fcc iridium, +2.4% uniaxial deformation along [001] | PET-MAD-S 1.6 (machine-learned potential) | volume 14.5 Å³/atom; vs lab value: unstrained Ir (Fm-3m): volume = 14.15 Å³/atom (diffraction)
B2 LuMg (Pm3̄m) | optB88-vdW | volume 25.0 Å³/atom; vs lab value: volume = 25.33 Å³/atom (diffraction)
NiAs-type vanadium monophosphide | PBEsol | volume 12.9 Å³/atom; vs lab value: volume = 13.62 Å³/atom (diffraction)
cubic cadmium(II) selenide (F4̄3m), -1% equibiaxial strain in (001) | PBE | volume 29.2 Å³/atom; vs lab value: unstrained CdSe (P63mc): volume = 28.05 Å³/atom (diffraction)
HfZrTi₂N₄ (P4mm) | SevenNet-0 (machine-learned potential) | volume 10.9 Å³/atom
KLiTe (P4/nmm) | LDA | volume 27.5 Å³/atom; vs lab value: volume = 30.12 Å³/atom (diffraction)
C15 HfW₂ (Fd3̄m), +1% uniaxial deformation along [111] | r2SCAN | volume 18.3 Å³/atom; vs lab value: unstrained HfW2 (Fd-3m): volume = 18.16 Å³/atom (diffraction)
TaNbC₂ (P4/mmm), periodic 1/1 multilayer | PBEsol | volume 11.0 Å³/atom
Hf2TaC3 (P-3m1) | optB86b-vdW | volume 11.9 Å³/atom
body-centered tetragonal indium metal | r2SCAN | volume 26.3 Å³/atom; vs lab value: volume = 25.49 Å³/atom (diffraction)
NaNCO (R3m) | PBEsol | volume 14.2 Å³/atom; vs lab value: volume = 13.93 Å³/atom (diffraction)
caesium chloride (F4̄3m) | PET-OMAD-S (machine-learned potential) | volume 56.8 Å³/atom; vs lab value: CsCl (Pm-3m): volume = 35.04 Å³/atom (diffraction)
NiSn₂ (P3̄m1) | MACE-MPA-0 (machine-learned potential) | volume 21.1 Å³/atom
SrGaGeH (P3m1), +1% equibiaxial strain in (0001) | PBEsol | volume 18.8 Å³/atom
LiAu2Al (Fm-3m) | PET-OMAD-S (machine-learned potential) | volume 14.9 Å³/atom
rock-salt HfC (Fm-3m) | PBEsol | volume 12.2 Å³/atom